DFT results

formula  symmetry  system  theory  remark  n  birefringence δ  lab value
Ag2MoO4  Fd-3m  -  r2SCANh  of the electrons alone, at long wavelengths  2.10  0.000  -
Mg3(BO3)2  Pnnm  -  RPBE  of the electrons alone, at long wavelengths  1.69  0.0268  refractive index = 1.652 (at 589 nm, least principal value, optical mineralogy)
orthorhombic praseodymium scandate (PrScO3)  Pnma, no. 62  -  r²SCAN  of the electrons alone, at long wavelengths  2.13  0.0521  PrScO3 (Pnma): refractive index = 2.2 (film, ellipsometry at 400 nm)
rutile titanium dioxide  -  -  r²SCAN  of the electrons alone, at long wavelengths  2.64  0.230  refractive index = 2.71 (rutile, pigment), size of the birefringence = 0.287 (rutile, at 589 nm)
bismuthinite (Bi2S3)  Pnma  -  LDA  of the electrons alone, at long wavelengths  4.06  0.394  -
green phase CuSm2BaO5  -  -  LDA  of the electrons alone, at long wavelengths  3.01  1.09  -
Gd2CuO4  I4/mmm  on the r2SCAN+U structure  r2SCAN+U with independent particles and HSE06's gap, at long wavelengths  -  2.17  0.270  -
Sr(N3)2  Fddd  -  r2SCAN+D3  of the electrons alone, at long wavelengths  1.69  0.365  -
Pb5(PO4)3Cl  P63/m  -  RPBE  of the electrons alone, at long wavelengths  2.01  0.0167  refractive index = 2.06 (pyromorphite, at 589 nm), size of the birefringence = 0.011 (pyromorphite, at 589 nm)
chrysoberyl (beryllium aluminate)  -  -  HSE06  of the electrons alone, at long wavelengths  1.72  0.00524  refractive index = 1.748 (chrysoberyl, natural mineral), size of the birefringence = 0.009 (chrysoberyl, single crystal, natural gem)
GdAlO3 perovskite  Pnma  -  HSE06+D3  of the electrons alone, at long wavelengths  1.98  0.0281  -
orthorhombic BiCu3O8Se2Cl  Pmmn, no. 59  -  PBEsol  of the electrons alone, at long wavelengths  2.72  0.600  -
α-bismuth triborate  -  using the r²SCAN-relaxed structure  r2SCAN with spin-orbit coupling, by independent particles and with the shift to HSE06's gap, at 589 nm  -  1.86  0.142  refractive index = 1.784 (single crystal, at 1064 nm, middle principal value, 298 K)
Ca2MgSi2O7  P-421m  -  RPBE  of the electrons alone, at long wavelengths  1.68  0.0144  refractive index = 1.63 (akermanite, at 589 nm, single value for birefringent crystal), size of the birefringence = 0.006 (åkermanite)
LiFePO4  Pnma  on the r2SCAN+U structure  r2SCAN+U with independent particles and r2SCAN+U's gap, at long wavelengths  -  1.74  0.0141  refractive index = 1.694 (triphylite, at 589 nm, least principal value), size of the birefringence = 0.007 (triphylite, at 589 nm)
alpha-cesium chloride  Pm-3m, no. 221  cell and ions relaxed in r2SCAN+rVV10  r2SCAN with spin-orbit coupling, by independent particles and with the shift to HSE06's gap, at long wavelengths  -  1.68  0.000  refractive index = 1.644 (at 538 nm)
monoclinic magnesium thiogallate (MgGa2S4)  C2/c, no. 15  -  PBE  of the electrons alone, at long wavelengths  2.37  0.100  -
tetragonal spinel lithium zinc niobate  P4_322, no. 95  structure relaxed with r2SCAN+D4  r²SCAN  of the electrons alone, at long wavelengths  2.06  0.0438  -
PbHfO3  Pbam  -  BLYP  of the electrons alone, at long wavelengths  2.41  0.0574  -
monoclinic neodymium dititanate  P2_1, no. 4  -  PBEsol  of the electrons alone, at long wavelengths  2.37  0.115  -
chalcostibite copper antimony disulfide  -  -  LDA  of the electrons alone, at long wavelengths  3.96  0.205  -
monoclinic sodium hexafluoroaluminate (Na3AlF6)  P2_1/c, no. 14  -  HSE06+D3  of the electrons alone, at long wavelengths  1.35  0.00145  refractive index = 1.35 (at 5000 nm), size of the birefringence = 0.001 (cryolite, monoclinic, at 589 nm, maximum birefringence)
orthorhombic antimony selenide  -  cell and ions relaxed in r2SCAN+rVV10  PBEsol  on the structure from r²SCAN+rVV10, of the electrons alone, at long wavelengths  4.24  1.19  refractive index = 5.132 (at 633 nm, crystalline state, ellipsometry)
Ba3Cr2O8  R-3m  on the r2SCAN+U structure  r2SCAN+U with independent particles and HSE06's gap, at long wavelengths  -  2.01  0.0424  -